Simulation summary

At the optB88-vdW level, 3R-MoS2 in R3m, rhombohedral shows a wavenumber of the lowest-lying optical phonon at the Brillouin zone centre (negative if imaginary) of 274.3 cm^-1.

According to DFT-PBE, MnBaS3 in P63/mmc, hexagonal has an enthalpy of formation of -1.19 eV per atom.

According to DFT-PBE, La2AsN in P4/mmm, tetragonal has a cell length a of 4.112 Å, a unit-cell edge length c of 5.843 Å, a density ρ of 6.163 g/cc and a ⟨dNN⟩ of 2.908 Å.

At the DFT-PBE level, LiCd2Ge in F-43m, cubic shows a DOS within ~0.2 eV of EF of 0.438 states/eV per atom, an average vF of 8.846 10⁵ m/s, an elastic stiffness constant C11 of 44.87 GPa, an elastic stiffness constant C12 of 58.85 GPa and an elastic stiffness constant C44 of 9.46 GPa.

At the DFT-PBE level, double perovskite MoFeBa2O6 in Fm-3m, cubic (at 4.5 GPa) shows a mean atomic volume of 13.0 A^3/atom. In experiments on MoFeBa2O6 (Fm-3m) at ambient pressure, the volume is 13.13 Å³/atom (diffraction).

According to HSE06@PBE, AlGa2B3N6 in Amm2, orthorhombic (at 1.5 GPa) has a calculated band gap Eg of 3.57 eV.

According to DFT-r2SCAN, ZnCdSe2 in R-3m, rhombohedral (remark: doubtful: it includes the strain energy of another functional's geometry) has an enthalpy of formation of -0.57 eV per atom.

At the PBEsol+D3(BJ) level, rutile SnO2 (-1% biaxial strain in the (001) plane) shows a calculated direct band gap of 0.659 eV. As measured, SnO2 (P42/mnm) has a band gap of 3.6 eV (n-type).

According to DFT-PBE, Ni4AgCuSn2 in P4/mmm (-2% biaxial strain in the (100) plane) has a mean atomic volume of 13.9 A^3/atom.

According to DFT-r2SCAN, NbWSiGe in Pmm2, orthorhombic has an enthalpy of formation of -0.08 eV per atom.

At the DFT-r2SCAN level, HfOS in F-43m, cubic (remark: doubtful: it includes the strain energy of another functional's geometry) shows an enthalpy of formation of -2.05 eV per atom.

At the DFT-PBEsol level, Cd2SSe in P3m1, trigonal (+1% uniaxial strain along [0001]) (remark: without LO-TO splitting) shows a maximum zone-center phonon frequency (no LO-TO splitting) of 262 cm^-1.